First-principles data

Q: What does SevenNet-l3i5 (machine-learned potential) give for ScCrIr₆ (space group P4/mmm) (remark: without LO-TO splitting)?
A: The highest zone-center phonon is 266 cm-1.

Q: What does PET-OMat-S (machine-learned potential) give for CrTa2Se4 (space group C2/m) (remark: without LO-TO splitting)?
A: The highest zone-center phonon is 255 cm-1.

Task: estimate the DFT (PBEsol) result for MgHgCdS₃ (space group P3m1) (cell parameters taken from MgHgZnS₃) (remark: without LO-TO splitting).
Answer: highest zone-center phonon 390 cm-1

Task: estimate the DFT (PBEsol) result for Al₃N₂As (space group I4̄m2) (remark: without LO-TO splitting).
Answer: highest zone-center phonon 606 cm-1

Q: What does DFT (LDA) give for AgAlSiO₄ (space group I4̄) (remark: without LO-TO splitting)?
A: The highest zone-center phonon is 973 cm-1.

Q: What does optB88-vdW give for rutile magnesium fluoride (under biaxial strain of -2% in the (001) plane) (remark: doubtful: the differences between the cells may be largely numerical noise or rounding; without LO-TO splitting)?
A: The highest zone-center phonon is 535 cm-1.
Experiment gives unstrained MgF2 (P42/mnm) a highest zone-centre phonon of 515 cm⁻¹ (polarized Raman scattering at room temperature).

Q: What does SevenNet-l3i5 (machine-learned potential) give for Sr₂Mg₂ZnAu₃In₄ (space group Cm) (remark: without LO-TO splitting)?
A: The highest zone-center phonon is 192 cm-1.

Q: What does DFT (r2SCAN) give for Ru4NiAl5 (space group C2/m) (remark: without LO-TO splitting)?
A: The highest zone-center phonon is 365 cm-1.